Calculated properties

| Compound | Symmetry | System | Method | Remark | Result | lab value |
|---|---|---|---|---|---|---|
| PbCd3Si2O9 | P2_1/c, no. 14 | - | HSE06 | - | calculated min. direct gap 2.19 eV; calculated band gap in the presence of spin-orbit coupling 2.19 eV | - |
| Nb29Se6S4 | C2/m | - | r2SCAN | - | bulk modulus B 88 GPa | - |
| Pd2CuGa | I4/mmm | neutral Pd vacancy | r2SCAN with the RPA's correction | - | Pd vacancy formation energy with RPA correction 1.73 eV | - |
| K3Ba5Pt4Zn3C12P | P3m1, no. 156 | - | r2SCAN+rVV10 | - | magnetic moment per atom 0.00 Bohr magnetons per atom | - |
| Hf2ZrN4 | I-42d, no. 122 | - | r2SCAN | - | mass density 10.98 g cm⁻³; formation energy with respect to competing phases 83 meV/atom; atomization energy per atom 7.14 eV per atom | - |
| Zr4BN2 | Cmcm | neutral N vacancy | r2SCAN | - | ΔM_tot per vacancy 0.00 μ_B | - |
| YGaSn2 | Pmma | no spin | r2SCAN | - | calculated E_gap 0.00 eV | - |
| Bi7RuO8(NO3)8(010) surface | P2, no. 3 | - | r2SCAN+rVV10 | - | γ_surf 0.18 J/m2 | - |
| NaCa7W8O31F | P1, no. 1 | - | r2SCANh | - | calculated E_gap 4.99 eV | - |
| Ca3YSn8P8 | R-3m, no. 166 | - | r2SCAN | - | magnetic moment per atom 0.00 Bohr magnetons per atom | - |
| La7Sc8ThO24 | P1 | - | r2SCAN | the magnetic order is undecided | largest local moment 0.29 μ_B; magnetization 0.02 T | - |
| zinc gallium selenide | C2, no. 5 | - | derived from HSE06, and from the study of doping limits (r2SCAN+rVV10, against HSE06's band edges) | - | energy difference between the n-type and p-type doping limits 0.78 eV | - |
| ordered K0.5Na0.5YZrO4 | P-42_1m, no. 113 | - | r2SCAN | - | elastic shear modulus 47 GPa; Young's modulus (Y) 120 GPa | - |
| AgCuGaBS4 | P222_1, no. 17 | - | r2SCAN+rVV10 | - | formation energy -0.49 eV per atom | - |
| PtSi2(210) surface | Fm-3m, no. 225 | - | r2SCAN | - | E_vac − E_F 4.94 eV | - |
| AgPdIn2Te4(001) surface | I-42m, no. 121 | slab: large | r2SCAN | - | H adsorption energy (r2SCAN) -0.18 eV; DFT-r2SCAN OOH adsorption energy 3.58 eV; E_ads(H) − E_ads(OOH) (r²SCAN) -3.77 eV | - |
| PtGeTe | P2_13, no. 198 | - | r2SCAN+rVV10 | - | mass density 10.65 g cm⁻³; formation energy with respect to competing phases 24 meV/atom; atomization energy per atom 4.71 eV per atom | - |
| rhombohedral nickel(II) sulfide | - | - | r2SCAN | - | largest local moment 0.64 μ_B; magnetization 0.00 T; Fermi-level spin polarization magnitude 0.00 %; lowest energy among non-FM spin configurations, referenced to FM -7 meV per magnetic atom | NiS (P63/mmc): ordered moment 1.5 μB (for Ni, just below the first-order magnetic transition) |
| TlIn7N8 | P3m1 | (10-10) surface | r2SCAN+rVV10 | - | γ_surf 1.53 J/m2 | - |
| Ta3Ga2B4 | Immm, no. 71 | - | r2SCAN | - | bulk modulus B 224 GPa | - |
| Bi2ThO4Te | P4/mmm, no. 123 | - | HSE06 | without spin-orbit coupling | calculated E_gap 0.25 eV | - |
| titanium(IV) carbonate | Pa-3, no. 205 | - | the study of doping limits (r2SCAN, against HSE06's band edges) | - | n-type dopability limit below the conduction-band minimum (CBM) -0.24 eV | - |
| Mo5N6 | P6_3/mcm, no. 193 | - | r2SCAN | - | formation energy -0.48 eV per atom | - |
| NaOH | P4/nmm | - | r2SCAN+rVV10 | - | average volume per atom 10.1 Å^3/atom | NaOH (P21/m): volume 10.98 Å³/atom (diffraction) |